Crystal & Space group & lab value & Theory & Remark & Atomic volume [A^3/atom] \\
\hline
monoclinic CuSnBiTe3 (copper tin bismuth telluride) & P21/m, No. 11 & - & PBEsol & - & 29.4 \\
hexagonal Fe & P6/mmm, No. 191 & Fe (Im-3m): volume 11.78 Å³/atom (diffraction) & MACE-MPA-0 (machine-learned potential) & - & 11.8 \\
Ca3PdGa3Sn2 & P-62m & - & PBEsol & - & 22.2 \\
tetragonal ZrNi2Si2 (zirconium nickel silicide) & I4/mmm, No. 139 & volume 13.61 Å³/atom (diffraction) & r2SCAN+rVV10 & - & 13.5 \\
monoclinic Bi2IInS4 & C2/m, No. 12 & - & HSE06 & - & 28.0 \\
tetragonal Ti-Fe-Pt compound Ti2FePt & P4/mmm, No. 123 & - & r2SCAN & - & 14.1 \\
triclinic Al6As5B2N2P & P1, No. 1 & - & PET-OMat-S (machine-learned potential) & - & 17.3 \\
triclinic AlSbTe3 & P-1, No. 2 & - & PBEsol & - & 34.8 \\
orthorhombic IrNiGe2 (iridium nickel germanide) & Pmc21, No. 26 & - & PBEsol & - & 14.3 \\
monoclinic Pt-Au-Al compound PtAuAl2 & P21/c, No. 14 & - & PBEsol & doubtful: it relaxed to a cell whose proportions differ from the given one's by over 8% & 16.2 \\
Co4Al3Si & R3 & - & PBEsol & - & 11.4 \\
trigonal TaMoAs2 (tantalum molybdenum arsenide) & P-3m1, No. 164 & - & PBEsol & - & 16.3 \\
CsLaTe2 & C2/m & - & PBEsol & - & 41.7 \\
rhombohedral Ca-Ni compound CaNi3 & R-3m, No. 166 & - & PBEsol & - & 13.9 \\
orthorhombic Cu-Fe-Co-Sn compound CuFeCoSn2 & Pmma, No. 51 & - & PBEsol & - & 15.0 \\
RbKTeBr4I2 & Cm & - & r2SCAN & - & 38.7 \\